Within r2SCAN+SOC, Te substituting for Se in Cu2HgGeS3Se (space group Cm) (1 in 4) (remark: doubtful: it includes the strain energy of another functional's geometry) is found to have a substitutional energy of 0.57 eV.
intermetallic WMoRu5Ag (space group Amm2, #38) was studied in r2SCAN+D3(BJ)-ATM, where its volume equals 14.2 A^3/atom.
intermetallic Co7Cu3 (space group Amm2, #38) was studied in optPBE-vdW (remark: doubtful: it includes the strain energy of another functional's geometry), where its heat of formation equals 0.10 eV/atom.
Within SevenNet-l3i5 (machine-learned potential), RbKSc2As2O (space group I4mm, #107) is found to have a lowest optical phonon frequency at Γ (imaginary shown as negative) of 67.80 cm^-1.
Within r2SCAN+D3(BJ), Cs2MoOCl5 (space group I4mm, #107) is found to have a magnetic moment of 0.11 Bohr magnetons per atom.
InGa3P3As (space group R3m) was studied in MN15, where its calculated maximum bandgap in the neighbourhood of the Fermi energy equals 2.645 eV and its calculated energy gap between occupied and unoccupied states equals 2.645 eV.
The (11-20) surface of intermetallic TiTa2Ru4Al (space group R-3m, #166) (10.9 Å thick layer) was studied in WC (remark: doubtful: it includes the strain energy of another functional's geometry), where its surface energy per unit area equals 2.78 J m⁻².
Within r2SCAN+D3(BJ), an ultrathin sheet of HfBiTe (hafnium bismuth telluride) (space group R-3m, #166) (1L) is found to have a heat of formation of -0.37 eV/atom.
The (1 1 0) surface of intermetallic Zr2TiAu (space group P4/mmm, #123) (6.6 Å thick layer) was studied in r2SCAN, where its work function Φ equals 3.84 eV.
Within rev-vdW-DF2, SnGeO3 (space group R-3) (remark: doubtful: two programs disagree under rev-vdW-DF2) is found to have an energy relative to the composition-weighted average of Sn2O3 and Ge2O3 in their R-3 forms of 81.45 meV per atom.
An ultrathin sheet of BiSb3Se4Te2 (space group Cm, #8) (1L) was studied in rVV10, where its VBM depth below vacuum equals 5.75 eV.
An ultrathin sheet of CdI2 (cadmium iodide) (space group R-3m, #166) (1L) was studied in rVV10, where its cleavage energy Ecl equals 0.27 J m⁻².
The (100) surface of GaAlNAs (space group Pmn21) (8.7 Å film) was studied in mBEEF (remark: doubtful: it includes the strain energy of another functional's geometry), where its surface energy per unit area equals 0.53 J m⁻².
Within r2SCAN, Hg8N4I3Cl (space group P-3m1, #164) is found to have a heat of formation of 0.13 eV/atom.
Within HSE06, the (0 0 1) surface of intermetallic Ta5W6Mo (space group Immm, #71) (20.3 Å thick layer) is found to have a work function Φ of 4.90 eV.
Within HSE06, In substituting for Al in YAlO3 (space group Pnma) (12.5% In) is found to have a calculated maximum bandgap in the neighbourhood of the Fermi energy of 7.293 eV and a calculated energy gap between occupied and unoccupied states of 7.293 eV.
MnFeB3 (space group Cmcm) was studied in PBEsol, where its calculated bandgap energy equals 0.00 eV.
Within PET-OMAD-S+D3(BJ) (machine-learned potential), a P-for-Se substitution (PSe) in Zr3S4Se2 (space group P-3m1, #164) (on 1 of 14 sublattice sites) is found to have a substitutional energy of 2.01 eV.
Within r2SCAN, the (1 1 0) surface of PtGaGe (platinum gallium germanide) (space group F-43m, #216) (8.4 Å thick layer) is found to have an average nearest-neighbour interatomic distance of 2.541 Å, a slab thickness d between the centres of the outermost atoms of 6.533 Å and a shortest interatomic distance of 2.497 Å.
Within r2SCAN, a neutral Sr monovacancy (VSr) (13-fold site) in intermetallic Sr2Au3Bi (space group Fmmm, #69) (supercell size: 36 atoms) is found to have a mean outward displacement of first-shell atoms from the defect site of -0.018 Å and a largest host-atom relaxation distance of 0.234 Å.
Within HSE06, Hf substituting for Ta in K2TaNbO6 (space group Cm) (1 in 4) (remark: doubtful) is found to have a net spin magnetic moment per cell of 0.999 Bohr magnetons.
Within MS1, a neutral As-on-S antisite in LaAsS (space group Pnma) (48-atom cell, from the pure elements) (remark: doubtful: it includes the strain energy of another functional's geometry) is found to have an E_f of 2.96 eV.
Within HSE06, a neutral Ni vacancy (12-fold site) in VNi5In (space group P4/mmm) (28-atom cell, from the pure elements) (remark: doubtful: it includes the strain energy of another functional's geometry) is found to have an E_f of 1.83 eV.
Within r2SCAN, a neutral Cr monovacancy (VCr) in CrZr2TaC4 (chromium zirconium tantalum carbide) (space group Cmmm, #65) (supercell size: 32 atoms) is found to have a mean outward displacement of first-shell atoms from the defect site of 0.142 Å and a largest host-atom relaxation distance of 0.342 Å.
Within HSE06, NaC (space group Immm) is found to have a calculated bandgap energy of 4.80 eV.
Within HSE06, a P-for-O substitution (P_O) (2-fold site) in NaCdVO4 (sodium cadmium vanadium oxide) (space group Cmcm, #63) (on 1 of 16 sublattice sites) is found to have a unit-cell parameter a of 6.017 Å, a cell parameter along the b axis of 9.388 Å, a unit-cell parameter c of 7.070 Å, a mean shortest interatomic distance from the doping site of 2.300 Å and a change in average atomic volume of 6.011 %.
The (1 0 0) surface of EuNiGe3 (europium nickel germanide) (space group I4mm, #107) (8.6 Å thick layer) was studied in PBEsol, where its calculated bandgap energy equals 0.00 eV. As measured, bulk EuNiGe3 (I4mm) has a band gap of 0 eV (metallic, no gap).
The (001) surface of LiCaAs (space group Pnma) (7.8 Å film) was studied in HSE06, where its calculated min. direct gap equals 1.257 eV.
Within HSE06, N substituting for O (site 2 of 2) in Na2TiTeO6 (space group R3) (1 in 18) is found to have a unit-cell parameter a of 5.215 Å, a unit-cell parameter c of 15.96 Å, a ⟨dNN⟩ (dopant site, 2-fold coordination) of 2.034 Å and a change in average atomic volume of 1.115 %.
A Fe-for-Pt substitution (FePt) in 1T-PtS2 (space group P-3m1, #164) (11.1% Fe substitution) was studied in r2SCAN0 (remark: doubtful: the moment doesn't fit the electron count, so bands are partly filled on this k-mesh), where its calculated maximum bandgap in the neighbourhood of the Fermi energy equals 0.886 eV, its calculated energy gap between occupied and unoccupied states equals 0.000 eV, its net spin magnetic moment per cell equals 1 Bohr magnetons and its max. atomic spin moment ms equals 1.235 Bohr magnetons. As measured, undoped PtS2 (P-3m1) has a band gap of 0.95 eV.
Within HSE06, S substituting for N (6-fold site) in Sr2BN2F (space group Pnma) (1 in 16) is found to have a calculated maximum bandgap in the neighbourhood of the Fermi energy of 1.715 eV, a calculated energy gap between occupied and unoccupied states of 1.715 eV, a net spin magnetic moment per cell of 1 Bohr magnetons and a max. atomic spin moment ms of 0.090 Bohr magnetons.
The (110) surface of Ag8Sb (space group I4/mmm) (12.3 Å film) was studied in PBEsol, where its surface energy per unit area equals 1.20 J m⁻².